First-principles data

Within GGA-PBEsol, SnGe3 in R3m, No. 160 is found to have an average DOS within approximately ±0.2 eV of the Fermi level of 0.066 states/eV per atom.
Within r2SCAN0, LaGaSc2O6 in R3, No. 146 is found to have a calculated electronic band gap of 7.23 eV.
Within DFT-LDA, α-chromic oxide (+1% equibiaxial strain in (0001)) is found to have a maximum local spin moment of 2.728 μB. In the lab, unstrained Cr2O3 (corundum, R-3c) shows an ordered moment of 2.8 μB (for Cr, neutron diffraction).
AlWCo4 in F-43m, No. 216 was studied in PET-OMat-S (machine-learned potential), where its E_f equals -0.07 eV/atom.
Within MS2, ZrGeO4 (zirconium orthogermanate) in I-4m2, No. 119 is found to have a calculated direct band gap of 3.698 eV.
Within PET-OMAD-S (machine-learned potential), B2 WMo in Pm-3m (-3% uniaxial strain along [111]) is found to have an atomic volume of 15.3 Å^3/atom.
Within WC, delafossite silver nickel oxide in R-3m, No. 166 is found to have an average DOS within approximately ±0.2 eV of the Fermi level of 0.548 states/eV per atom, an avg. Fermi velocity vF of 2.372 10⁵ m/s, a DOS spin polarization near EF of 67.35 % and a maximum local spin moment of 0.668 μB. As measured, AgNiO2 (2H hexagonal, charge-ordered sqrt3 x sqrt3 cell, P6322) has an ordered moment of 1.522 μB (for Ni, 4 K, neutron powder diffraction).
Li2CdPd in Fm-3m, No. 225 (keeping the Li2CdPb lattice) was studied in r²SCAN, where its average DOS within approximately ±0.2 eV of the Fermi level equals 0.312 states/eV per atom and its avg. Fermi velocity vF equals 8.955 10⁵ m/s.
WTi2VO8 in C2/m, No. 12 was studied in GGA-PBE, where its atomic volume equals 10.9 Å^3/atom.
Within PET-OMAD-S (machine-learned potential), Cu3Se2Te in P3m1, No. 156 is found to have an atomic volume of 20.3 Å^3/atom.
Within GGA-PBE, H2NiSO5 in C2/c (+2% uniaxial strain along [001]) is found to have an atomic volume of 9.9 Å^3/atom. In the lab, unstrained H2NiSO5 (C2/c) shows a volume of 9.50 Å³/atom (diffraction).
Within r²SCAN, ZnSnN2 (zinc tin nitride) in Ima2, No. 46 is found to have a theoretical density of 5.202 g/cc, a ⟨dNN⟩ of 1.971 Å, an a-axis length of 5.811 Å, a b-axis lattice constant of 8.182 Å, a lattice parameter c of 5.695 Å and an average distance from the Sn site to its 4 nearest neighbors of 2.061 Å.
Cs4I3Br in Im-3m (at 1.5 GPa) was studied in GGA-PBE (remark: without LO-TO splitting), where its maximum zone-center phonon frequency (no LO-TO splitting) equals 83 cm^-1.
Within MACE-MPA-0 (machine-learned potential), Ni2Co21B6 in Fm-3m, No. 225 is found to have an atomic volume of 9.8 Å^3/atom.
Sc2AlSb3 in P-6m2, No. 187 was studied in r²SCAN, where its average DOS within approximately ±0.2 eV of the Fermi level equals 0.258 states/eV per atom.
Within GGA-PBEsol, Pb2TiSnO6 in P4mm, No. 99 (+3.6% biaxial strain parallel to (110), zero out-of-plane strain) is found to have a harmonic average of the effective mass of holes over crystal directions of 0.748 m_0 and a mean in-plane stress σ∥ (positive = tensile) of 8.501 GPa.
Within rigid-ion Morse (force field), Ruddlesden-Popper Sr2SnO4 in I4/mmm (-0.75% biaxial strain in the (001) plane) is found to have a strain energy of 1.248 meV per atom and a mean in-plane stress σ∥ (positive = tensile) of -1.810 GPa.
WMoO6 in P4mm, No. 99 (under 9 GPa pressure) was studied in HSE06@PBE, where its calculated electronic band gap equals 1.84 eV.
NbTi3O8 in C2/m, No. 12 (-1% equibiaxial strain in (001)) was studied in GGA-PBEsol, where its maximum first-shell bond length around titanium equals 1.995 Å and its out-of-plane strain ε⊥ for the (001) orientation equals 1.283 %.
Within GGA-PBE, CoRu3Si8 in R-3m is found to have an average DOS within approximately ±0.4 eV of the Fermi level of 0.425 states/eV per atom.
CuAu-ordered Ga2AsP (-1.5% equibiaxial strain in (001)) was studied in PBE+D3(BJ), where its harmonic average of the effective mass of holes over crystal directions equals 0.141 m_0, its strain energy equals 4.734 meV per atom and its mean in-plane stress σ∥ (positive = tensile) equals -2.014 GPa.
Within r²SCAN, TiV3O8 in Cmmm, No. 65 (remark: doubtful: it includes the strain energy of another functional's geometry) is found to have an E − E(Immm ordering) of -0.898 meV per atom.
Within PBE+D3(BJ), Cs2RbF3 in I4/mmm is found to have a calculated electronic band gap of 5.21 eV.
Within PET-OMAD-S (machine-learned potential), HfZr2Nb2N5 in R3m is found to have an atomic volume of 11.2 Å^3/atom.
Within GGA-PBE, a two-dimensional (2D) nanosheet of Sn2S3Se (remark: doubtful) is found to have an E_vac − E_CBM of 4.95 eV.
GaAlBi2 in P-4m2, No. 115 was studied in PET-OMAD-S (machine-learned potential), where its atomic volume equals 31.9 Å^3/atom.
alpha-lead monoxide (+2.25% equibiaxial strain in (001)) was studied in PBE0@PBE, where its calculated direct band gap equals 3.877 eV. When unstrained PbO (P4/nmm) is measured, the smallest direct gap is 2.84 eV (300 K, optical absorption).
Within r2SCAN+rVV10, Li2SbNbO6 in R-3, No. 148 is found to have an atomic volume of 10.5 Å^3/atom.
cubic barium titanium oxide (at 4 GPa, relaxed from Imma) was studied in r²SCAN, where its B0 equals 199 GPa. Measurements on BaTiO3 (cubic perovskite, Pm-3m) at ambient pressure find a bulk modulus of 200 GPa.
NiCuAl in P3m1, No. 156 was studied in GGA-PBEsol, where its B0 equals 150 GPa.
Within SevenNet-l3i5+D3(BJ) (machine-learned potential), ZnSiO3 in R3m is found to have a softest optical mode frequency at q = 0 (negative if unstable) of 56.41 cm^-1.
Within r²SCAN, Ba2ZrTiO6 in P4/mmm, No. 123 is found to have an electron band mass of 0.68 m_0.